Calculated properties

| formula | symmetry | system | lab value | theory | remark | result |
|---|---|---|---|---|---|---|
| PbSrSn2O6 | P4/mmm | - | - | PBEsol | doubtful: it includes the strain energy of another functional's geometry | energy of formation -1.8 eV per atom |
| ZnMnSe2 | C2/m, No. 12 | +1% (001) biaxial strain | - | PBEsol | - | longest distance from Zn to its first shell of neighbours 2.660 Å; strain normal to the (001) plane -0.984 % |
| CSiO4 | F-43m, No. 216 | - | - | r2SCAN | - | energy of formation -1.8 eV per atom |
| silver | Fm-3m, No. 225 | - | longitudinal speed of sound 3.6 km/s (isotropic), transverse speed of sound 1.61 km/s (isotropic), Debye temperature 210 K (calorimetric, specific heat) | EAM (force field) | - | longitudinal speed of sound in a polycrystal 3.819 km/s; transverse speed of sound in a polycrystal 1.871 km/s; elastic Debye temperature 242.8 K |
| δ-AuSn | P63/mmc | - | volume 22.35 Å³/atom (diffraction) | PBE | - | volume 24 Å³ per atom |
| vanadium monoselenide | Cmcm, No. 63 | - | - | PBE | - | largest spin moment on one atom 2.034 μB |
| AlZnScC2 | P-4m2, No. 115 | - | - | PBEsol | - | lattice constant a 3.649 Å; lattice constant c 4.942 Å; density 4.072 g/cm³; mean distance to the nearest neighbour 2.197 Å; shortest distance from Zn to its first shell of neighbours 2.193 Å; longest distance from Zn to its first shell of neighbours 2.580 Å |
| Ni2PtRuSi4 | Pm, No. 6 | uniaxial strain ε = +3% along [100] | - | PET-MAD-S 1.6 (machine-learned potential) | - | volume 13 Å³ per atom |